cryolite-type potassium hexafluoroyttrate (space group P2_1/c)
functional: r2SCAN0
remark: the highest of several in any direction
zone-center LO phonon frequency: 480 cm-1

Ru3Sn7 (space group Im-3m)
functional: PBE0
V/N: 20.4 Å3/atom
experiment: volume 20.46 Å³/atom (293 K, diffraction)

CsVO3 (space group Pbcm)
functional: BEEF-vdW
formation energy: -2.43 eV/atom

trirutile nickel tantalate
functional: r2SCAN+rVV10
binding energy per atom relative to free atoms: 7.04 eV/atom

Mn2Mo3O8 (space group P63mc), on the r2SCAN+U structure
functional: r2SCAN with its own U and V
Mn spin magnetic moment ms: 4.25 Bohr magnetons
experiment: ordered moment 4.2 μB (for Mn, with the two Mn sites' moments constrained to be equal, at 2 K, by neutron diffraction, on a powder)

almandine (Al2Fe3O12Si3)
functional: LDA
bulk elastic modulus: 185 GPa
experiment: bulk modulus 180.1 GPa (almandine, from single-crystal elastic constants)

lithium thioindate (LiInS2) (space group Pna2_1)
functional: r2SCAN+D4
unit cell dimension a: 6.907 angstrom
cell parameter along the b axis: 8.056 angstrom
lattice parameter c: 6.496 angstrom
experiment: a = 6.887, b = 8.05, c = 6.474 Å (diffraction, on the paper's own axes)

tellurantimony (antimony telluride)
functional: r2SCAN0
isotropic shear modulus: 12.9 GPa
isotropic Young's modulus: 32.3 GPa
orientation-averaged Poisson's ratio: 0.250
elastic constant C11: 73.0 GPa
elastic constant C12: 19.6 GPa
elastic constant C13: 9.7 GPa
experiment: shear modulus 18 GPa (polycrystal, 300 K, resonant ultrasound), Young's modulus 45 GPa (polycrystal, 300 K, resonant ultrasound)

titanium silicon carbide (Ti3SiC2) (space group P6_3/mmc)
functional: r2SCANh
magnetic moment: 0.00 μB per atom

rhodochrosite (MnCO3) (space group R-3c)
functional: vdW-DF-cx
unit cell dimension a: 4.767 angstrom
lattice parameter c: 15.417 angstrom
experiment: a = 4.74 Å (rhodochrosite)

B2 zirconium cobalt
functional: vdW-DF2
Zr spin magnetic moment ms: 0.08 Bohr magnetons
Co spin magnetic moment ms: 1.07 Bohr magnetons

zirconium dodecaboride (ZrB12) (space group Fm-3m)
functional: r2SCAN
unit cell dimension a: 7.393 angstrom
experiment: a = 7.407 Å (293 K, diffraction)